PtNi3Cu2 (space group P-3m1, trigonal)
functional: HSEsol
calculated E_gap: 0.00 eV

Sc4NiIn3 (space group P4/mmm, tetragonal), no spin
functional: WC
calculated E_gap: 0.00 eV

SbSe (space group Imm2)
functional: TM
calculated E_gap: 0.00 eV

Nb2SnVS8 (space group Pmm2, orthorhombic)
functional: HSE06+D3(BJ)
calculated E_gap: 0.00 eV

cubic SrHfO3 (space group Pm-3m)
functional: hybrid DFT (HSE06)
calculated E_gap: 5.31 eV
expt.: band gap 6.1 eV (cubic perovskite)

BaSi4O9 (space group C2), on the lattice of PbSi4O9
functional: HISS
calculated E_gap: 7.41 eV

3R-ScCuO2, +4.5% biaxial strain in the (0001) plane, other dimensions held
functional: DFT (PBEsol)
calculated E_gap: 2.24 eV
expt.: unstrained ScCuO2 (3-layer polytype, R-3m): optical gap 3.88 eV (powder, UV-vis absorption spectra)

ZnAl2Se4 (space group R-3m, rhombohedral), +2% biaxial strain in the (0001) plane
functional: HSE06+D3
calculated E_gap: 1.77 eV
expt.: ZnAl2Se4 (I-4): band gap 3.52 eV (at 13 K, by optical spectroscopy, on a single crystal)

ScBiIn2O6 (space group P-6m2, hexagonal), on the lattice of YBiIn2O6
functional: hybrid DFT (HSE06)
calculated E_gap: 2.17 eV

Rb2CdPbTe4 (space group P4/nbm, tetragonal)
functional: GW (G0W0@HSE06)
calculated E_gap: 0.92 eV

ordered Ba0.5Sr0.5O2 (space group C2/m, monoclinic), at 4 GPa
functional: GW (G0W0@HSE06)
calculated E_gap: 5.25 eV

LaLuP2 (space group R-3m)
functional: hybrid DFT (HSE06)
calculated E_gap: 0.00 eV